First-principles data

When GaInNAs in Pmn2_1 (-3% (001) biaxial strain) is calculated with PET-OMat-S (machine-learned potential) (remark: without LO-TO splitting), the top zone-centre optical mode is 546 cm^-1.
We ran PET-OMat-S (machine-learned potential) on HgZnSSe in P63mc and found that its K_0 is 52 GPa.
When intermetallic TaVPt6 in Cmmm is calculated with LDA, the D(E) averaged from about 0.2 eV below to about 0.2 eV above E_F is 0.667 states/eV per atom, the spin polarization near E_F is 4.47 % and the largest local spin magnetic moment μ_spin is 0.215 μ_B.
When lanthanum ruthenium rhodium arsenide (LaRuRhAs2) in I-4m2 is calculated with PET-MAD-S 1.6 (machine-learned potential), the K_0 is 90 GPa.
We ran GGA-PBEsol on calcium magnesium aluminum carbide (Ca2MgAl6C6) in P-31m and found that its VRH shear modulus G is 106.8 GPa, its Hill Young's modulus E_H is 252.2 GPa, its largest normal-mode wavenumber at the simulation cell's Brillouin-zone center is 697.0 cm^-1, its excess enthalpy over a mechanical mixture of P-3m1 MgAl2C2 and P-3m1 CaAl2C2 is 12.74 meV per atom, its Hill-averaged Poisson ratio is 0.181 and its polycrystalline longitudinal elastic wave velocity v_l is 9.539 km s⁻¹.
We ran MACE-MPA-0 (machine-learned potential) on intermetallic SrCuGa in P4/nmm (remark: without LO-TO splitting) and found that its top zone-centre optical mode is 166 cm^-1.
When cadmium platinum tin oxide (CdPtSn2O6) in Cmmm (at a pressure of 1.5 GPa) is calculated with HSE06 (remark: doubtful), the computed bandgap energy is 0.27 eV.
We ran r²SCAN on Al2B5N6P in R3m and found that its wavenumber of the lowest-lying optical phonon at the Brillouin zone centre (negative if imaginary) is 115.2 cm^-1.
We ran MACE-MPA-0 (machine-learned potential) on Na2CuAsSe4 in I-42m and found that its E_f is -0.44 eV/atom.
When intermetallic CoCuPt8 in Cmmm is calculated with r²SCAN+rVV10, the net magnetic moment μ is 0.40 μ_B/atom.
When Ta5NbCN2 in P3m1 is calculated with SCAN, the E_f is -0.79 eV/atom.
We ran GGA-PBEsol on silver indium aluminum selenide (AgIn4AlSe8) in P-42m (remark: doubtful) and found that its directionally averaged hole effective mass (harmonic mean) is 0.942 m_e.
We ran MACE-MPA-0 (machine-learned potential) on Pb2SnS2Te in P-3m1 and found that its wavenumber of the lowest-lying optical phonon at the Brillouin zone centre (negative if imaginary) is -33.26 cm^-1.
When Zr8HfTiGa2 in I4/mmm is calculated with GGA-PBEsol, the atomic volume is 20.5 Å³/atom.
When ceria (CeO2) in Fm-3m (+0.75% uniaxial strain along [001]) is calculated with HSE06, the computed E_g^dir is 3.626 eV. Experiment gives unstrained CeO2 (cubic fluorite, Fm-3m) a smallest direct gap of 3.27 eV (powder, UV-vis absorption).
We ran GGA-PBEsol on SiSe2 in Fdd2 (remark: without LO-TO splitting) and found that its top zone-centre optical mode is 488 cm^-1. Experimentally, SiSe2 (bulk chain structure of edge-sharing tetrahedra, Ibam) has a highest zone-centre phonon of 515 cm⁻¹ (Raman).
We ran HSE06 on ordered Mg0.75Zn0.25S in Cmmm and found that its computed E_g^dir is 2.499 eV.
When ordered Ga0.4Al0.6N in I4/mmm (at a pressure of 8 GPa) is calculated with LAK, the atomic volume is 8.6 Å³/atom.
When intermetallic Nb2VAu9 in P-3m1 is calculated with r²SCAN+D3(BJ)-ATM, the D(E) averaged from about 0.4 eV below to about 0.4 eV above E_F is 0.802 states/eV per atom, the spin polarization near E_F is 20.05 % and the largest local spin magnetic moment μ_spin is 2.877 μ_B.
When tetradymite-type Te2Bi2Se in R-3m is calculated with HSE06+D3, the computed bandgap energy is 0.64 eV. Experiment gives it a band gap of 0.3 eV (kawazulite, rhombohedral tetradymite-type, single crystal, 295 K, infrared reflectance with Kramers-Kronig analysis).
When intermetallic WPtAg in P4/nmm is calculated with WC, the D(E) averaged from about 0.2 eV below to about 0.2 eV above E_F is 0.404 states/eV per atom.
We ran WC on intermetallic Mo5Nb3 in P4/mmm (in the unit cell of Ta5Nb3) and found that its D(E) averaged from about 0.2 eV below to about 0.2 eV above E_F is 0.571 states/eV per atom.
When intermetallic TiAg3 in P6_3/mmc (+2% (0001) biaxial strain) is calculated with r²SCAN (remark: doubtful), the wavenumber of the lowest-lying optical phonon at the Brillouin zone centre (negative if imaginary) is -156.2 cm^-1.
When indium sulfide (In3S2) in R-3m is calculated with HSE06, the computed bandgap energy is 0.00 eV.